When ordered Mg0.5Zn0.5O [R-3m] is calculated with GW (G₀W₀@PBE), the theoretical direct gap E_g,dir is 5.292 eV. Measurements on Mg0.5Zn0.5O (alloy, P63mc) find a band gap of 4.5 eV (film). We ran MACE-MPA-0+D3(BJ) (machine-learned potential) on ordered In0.5Al0.5Bi [F-43m] and found that its formation energy from the elements is 0.14 eV per atom. When MoVSeTe3 [P3m1] is calculated with rev-vdW-DF2, the volume per atom is 24.0 Å^3/atom. When ordered MnS0.5Te0.5 [R-3m] is calculated with DFT (PBE) (remark: not the ground state), the magnetic moment per atom is 2.11 Bohr magnetons per atom.